| Formula | Symmetry | System | Method | Result | lab value |
|---|---|---|---|---|---|
| InN (indium(III) nitride) | - | -2.4% uniaxial strain along [11-20], other dimensions held | PBE0 | computed smallest direct gap 1.391 eV; energy relative to the unstrained cell 7.111 meV/atom; uniaxial stress, positive in tension -5.888 GPa | unstrained InN (P63mc): band gap 0.7 eV (300 K, direct) |
| Cd2HgZnS4 | R3m | +3% uniaxial strain along [1-100], other dimensions held | vdW-DF-C09 | computed smallest direct gap 0.557 eV | - |
| Cu2Bi2O2SSe | P4mm | -2.4% uniaxial strain along [001] | HSE06+D3(BJ) | computed smallest direct gap 1.607 eV; energy relative to the unstrained cell 2.371 meV/atom; uniaxial stress, positive in tension -1.969 GPa | unstrained BiCuOS0.5Se0.5 (alloy, P4/nmm): band gap 0.89 eV (infrared diffuse reflectance) |
| Mg3Hg3Se2S4 | Cm | on the lattice of Cd3Hg3Se2S4 | HSE06 hybrid DFT | computed smallest direct gap 1.685 eV | - |